La7Ni3 (P63mc): theory against experiment

Superconducting temperature
- calculated, r²SCAN, by McMillan's formula: 5.5 K
- calculated, r²SCAN: 5.6 K
- calculated, r²SCAN, by Allen and Dynes formula: 5.9 K
- expt.: 2.4 K (single crystal, resistivity and specific heat)
- expt.: 2.3 K (by magnetisation, on a polycrystal)

Volume
- calculated, PBE: 28.68 Å³/atom
- calculated, PET-OMat-S (machine-learned potential): 28.45 Å³/atom
- calculated, r²SCAN: 28.44 Å³/atom
- calculated, MACE-MPA-0 (machine-learned potential): 28.58 Å³/atom
- calculated, PET-OMAD-S (machine-learned potential): 26.37 Å³/atom
- calculated, PBEsol: 26.74 Å³/atom
- expt.: 28.83 Å³/atom (diffraction)